DFT results

We ran PET-OMat-S (machine-learned potential) on trigonal RbNaTeCl6 (space group P312) (-1.2% [1-100] uniaxial strain) and found that its E_strained − E_unstrained is 0.145 meV atom⁻¹ and its uniaxial tensile stress (negative in compression) is -0.116 GPa.

We ran Stillinger-Weber (force field) on monoclinic ordered Hg0.25Zn0.75S (space group Cm) (under 2 GPa pressure) and found that its atomic volume is 20.7 Å^3/atom.

When Ta2WSiC4 (space group P3m1) (-0.8% biaxial strain in the (0001) plane) is calculated with OFR2, the DOS within ~0.2 eV of EF is 0.485 states/eV per atom, the E_strained − E_unstrained is 1.795 meV atom⁻¹ and the average in-plane normal stress (+ tensile, − compressive) is -2.630 GPa.

We ran DFT (r2SCAN) on NbZr2CN2 (space group I4mm) and found that its atomic volume is 11.9 Å^3/atom.

We ran DFT (r2SCAN) on tetragonal CdHg2Zn2Se5 (space group I-4m2) (+2% isotropic strain within the (001) plane) and found that its atomic volume is 26.8 Å^3/atom.

We ran DFT (r2SCAN) on monoclinic CaV2O6 (space group C2/m) (+1% axial strain along [001] at fixed cross-section) (remark: without LO-TO splitting) and found that its top zone-centre optical mode is 1000 cm^-1. Measurements on unstrained CaV2O6 (C2/m) find a highest zone-centre phonon of 958 cm⁻¹ (powder, Raman spectroscopy).

We ran PET-OMAD-S (machine-learned potential) on MoAs2 (space group C2/m) and found that its atomic volume is 16.5 Å^3/atom. Experimentally, MoAs2 (C2) has a volume of 16.77 Å³/atom (diffraction).

We ran hybrid DFT (HSE06) on rhombohedral PbCdSe2 (space group R-3m) and found that its theoretical minimum direct energy gap is 1.314 eV.

We ran DFT (LDA) on NbNi (space group P4/mmm) and found that its formation enthalpy is -0.15 eV/atom. In the lab, NbNi (phase not stated) shows a formation enthalpy of -45.2 kJ/mol, or -0.234 eV/atom.

When rhombohedral ordered Ge0.5Si3.5C (space group R3m) (under 6 GPa pressure) is calculated with r²SCAN+SOC, the DOS within ~0.2 eV of EF is 0.086 states/eV per atom.

We ran PET-OMAD-S (machine-learned potential) on triclinic InB4PSbAs3 (space group P1) and found that its incompressibility is 109 GPa.

When orthorhombic Sb2GeO5 (space group Cmc2_1) is calculated with MACE-MPA-0 (machine-learned potential), the atomic volume is 15.2 Å^3/atom.

When tetragonal MgScSi2 (space group P4/mmm) is calculated with r²SCAN+D3(BJ)-ATM, the formation enthalpy is -0.33 eV/atom.

When rhombohedral ordered MgSe0.8Te0.2 (space group R3m) is calculated with B1WC, the theoretical energy band gap is 2.37 eV.

We ran DFT (r2SCAN) on tetragonal AlB2N2P (space group I-4m2) (+3% [001] uniaxial strain) and found that its atomic volume is 9.5 Å^3/atom.

We ran DFT (r2SCAN) on monoclinic Sc2Si2O7 (space group P2_1/c) and found that its softest optical mode frequency at q = 0 (negative if unstable) is 97.28 cm^-1, its mean electronic dielectric constant ε∞ is 3.368 and its long-wavelength index of refraction (isotropic average) is 1.835. In the lab, Sc2Si2O7 (C2/m) shows a refractive index of 1.803 (at 589 nm, greatest principal value).